First-principles data

| Crystal | Space group | Theory | Result | experimental value |
|---|---|---|---|---|
| Zr3Po3Cl14 | #1 | HSE06+D3 | calculated direct gap Eg^dir 1.76 eV; ρ 3.87 g/cm3; energy relative to competing phases 57 meV per atom | - |
| CuKO | #63 | HSE | calculated direct gap Eg^dir 2.47 eV | - |
| LiSbSe2 | C2/c | HSE | calculated direct gap Eg^dir 0.40 eV; ρ 4.93 g/cm3; energy relative to competing phases 3 meV per atom | - |
| BiNaP2Se6 | #4 | r2SCAN+rVV10 | calculated direct gap Eg^dir 2.08 eV | - |
| In3CuTl2S6 | #160 | HSE | calculated direct gap Eg^dir 1.65 eV | - |
| LiSbSi2O6 | #15 | HSE | calculated direct gap Eg^dir 4.88 eV | - |
| HfOF2 | P4/mmm | HSE | calculated direct gap Eg^dir 5.60 eV; ρ 5.66 g/cm3 | - |
| AgKO2 | #63 | HSE | calculated direct gap Eg^dir 3.06 eV | - |
| Mg2Si | #225 | HSE | calculated direct gap Eg^dir 2.54 eV; ρ 2.00 g/cm3; energy relative to competing phases -67 meV per atom | smallest direct gap 2.17 eV (roughly, at 77 K, by reflectivity), density 1.99 g/cm³ (cubic, 298 K) |
| Rb2PtP2 | Cmcm | HSE | calculated direct gap Eg^dir 1.54 eV | - |
| CaSnSiS4 | Pnma | HSE | calculated direct gap Eg^dir 2.77 eV | - |
| HfGeO4 | #88 | HSE | calculated direct gap Eg^dir 6.31 eV | - |
| BeNaKI4 | #62 | HSE | calculated direct gap Eg^dir 5.10 eV; calculated Eg^SOC 4.75 eV | - |
| YRbTe2 | #194 | HSE | calculated direct gap Eg^dir 2.92 eV | - |
| LiCaBS3 | P-62c | HSE | calculated direct gap Eg^dir 4.23 eV | - |
| CaMgSn2O6 | R3 | HSE | calculated direct gap Eg^dir 4.14 eV | - |
| HfSrO3 | #127 | HSE | calculated direct gap Eg^dir 5.47 eV | HfSrO3 (Pnma): band gap 6.1 eV (film, spectroscopic ellipsometry) |
| InMgBr3 | #148 | HSE | calculated direct gap Eg^dir 3.58 eV | - |
| CoAlH6 | R-3 | GGA-PBEsol | calculated direct gap Eg^dir 1.37 eV | - |
| Cu6WSiSe8 | F-43m | HSE | calculated direct gap Eg^dir 1.82 eV | - |
| Sb2SiS3F4 | #157 | r2SCAN+rVV10 | calculated direct gap Eg^dir 1.28 eV | - |
| TaLiO2 | #194 | HSE | calculated direct gap Eg^dir 2.84 eV | - |
| KAsBr4 | Pnna | HSE | calculated direct gap Eg^dir 3.91 eV | - |
| Sr2ZnAs2 | Pmmn | HSE | calculated direct gap Eg^dir 0.78 eV | - |